{"formula": "Sc2InN3", "sg": "#164", "xc": "PET-OMat-S+D3(BJ) (machine-learned potential)", "mean atomic volume [Å^3/atom]": 11.7}
{"formula": "Li4Br3Cl", "sg": "Pm-3m", "xc": "GGA-PBEsol", "mean atomic volume [Å^3/atom]": 19.0}
{"formula": "SnPbSe2", "sg": "#123", "xc": "r²SCAN", "mean atomic volume [Å^3/atom]": 28.4}
{"formula": "W2CoIr3", "sg": "R-3m", "xc": "GGA-PBEsol", "remark": "not the ground state", "mean atomic volume [Å^3/atom]": 14.3}
{"formula": "TiAuCu2", "sg": "#123", "xc": "GGA-PBEsol", "mean atomic volume [Å^3/atom]": 14.1}
{"formula": "Fe2CoPd", "sg": "P4/mmm", "xc": "EAM (force field)", "mean atomic volume [Å^3/atom]": 12.4}
{"formula": "Sc2PdPtSb2", "sg": "P-4m2", "xc": "PW91", "mean atomic volume [Å^3/atom]": 21.8}
{"formula": "Ni2AsBi", "sg": "#187", "xc": "PET-OMat-S (machine-learned potential)", "mean atomic volume [Å^3/atom]": 17.1}
{"formula": "Th2Cu", "sg": "#140", "xc": "r²SCAN", "mean atomic volume [Å^3/atom]": 25.4, "lab value": "volume 26.00 Å³/atom (diffraction)"}
{"formula": "ordered Sn0.25Si0.75S2", "sg": "#5", "xc": "GGA-PBE", "mean atomic volume [Å^3/atom]": 25.0}
{"formula": "ordered GaSb0.25P0.75", "sg": "#215", "xc": "MACE-MPA-0 (machine-learned potential)", "mean atomic volume [Å^3/atom]": 22.9}
{"formula": "lanthanum monoxide", "sg": "#225", "xc": "SevenNet-l3i5 (machine-learned potential)", "mean atomic volume [Å^3/atom]": 17.2}
{"formula": "Fe3CoNi2", "sg": "Pmmm", "xc": "GGA-PBE", "mean atomic volume [Å^3/atom]": 11.3}
{"formula": "ordered Mg0.5Zn0.5S", "sg": "#160", "xc": "PET-OMAD-S (machine-learned potential)", "mean atomic volume [Å^3/atom]": 20.8}
{"formula": "Ga3AsSb2", "sg": "#119", "xc": "DFT-LDA", "mean atomic volume [Å^3/atom]": 25.8}
{"formula": "Cd2Hg6SSeTe6", "sg": "Pm", "xc": "Stillinger-Weber (force field)", "mean atomic volume [Å^3/atom]": 31.8}